Calculated properties

Compound & Space group & System & Method & Remark & Result \\
\hline
Y$_{3}$AlO$_{6}$ & Cmc2$_{1}$ & - & r2SCAN+U ΔSCF, scaled to measurement & - & estimated position of the lowest-energy 4f–5d absorption of trivalent cerium 3.02 eV \\
columbite calcium metaniobate & - & - & DFT-r2SCAN & - & stabilisation energy of the self-trapped hole relative to the delocalised hole 0.55 eV; depth of the hole polaron level 1.73 eV \\
Zr$_{3}$Nb$_{2}$Ga$_{3}$B & P6$_{3}$/mcm & (0001) face & DFT-r2SCAN & - & specific surface energy 2.1 J m-2 \\
cubic indium oxide & - & - & DFT-HSE06 & - & magnetic moment 0.0 μB per atom \\
Rh2TlAs2 & Amm2 & - & DFT-r2SCAN & - & volume 23 A^3/atom \\
Sr2As7I & P21/m & - & DFT-HSE06 & - & theoretical electronic band gap 1.5 eV \\
Mn$_{2}$Co$_{8}$Ir$_{10}$B & P6$_{3}$/mmc & - & DFT-r2SCAN & the magnetic order is undecided & magnetic moment 0.0 μB per atom \\
Ti$_{6}$PtCd & Pm$\bar{3}$ & - & DFT-r2SCAN & - & volume 17 A^3/atom \\
SrTh$_{3}$N$_{4}$ & R$\bar{3}$m & - & DFT-r2SCAN & - & density 9.82 g cm⁻³; energy relative to competing phases 9 meV per atom; cohesive energy E$_{c}$ 6.47 eV/atom; DOS at E$_{F}$ 0.27 per eV per atom \\
YPtAlO5 & Pbam & - & DFT-r2SCAN & - & theoretical minimum direct band gap 2.34 eV \\
half-Heusler NiZnSb & - & (111) face, sites: 2 & RPA, on RPBE's structures & - & E$_{ads}$^RPA(CO) -1.26 eV \\
Sr$_{2}$LaAlO$_{5}$ & Ima2 & site: Sr2 & PBEsol ΔSCF, scaled to measurement & - & estimated position of the lowest-energy 4f–5d absorption of trivalent cerium 2.63 eV \\
CsCa$_{2}$Cl$_{5}$ & Cmmm & - & r2SCAN+rVV10 & - & magnetic moment 0.0 μB per atom \\
Ruddlesden–Popper Ba$_{3}$Sn$_{2}$O$_{7}$ & - & - & DFT-r2SCAN & - & density 6.82 g cm⁻³; energy relative to competing phases -1 meV per atom; cohesive energy E$_{c}$ 5.26 eV/atom \\
AgI (silver iodide) & I4/mmm & (118) face & r2SCAN+rVV10 & perhaps lowered by a distortion & specific surface energy 0.2 J m-2 \\
Hf$_{2}$Sn$_{4}$Ta$_{2}$O$_{13}$ & P1 & - & DFT-r2SCAN & - & ΔH$_{f}$ -2.6 eV/atom \\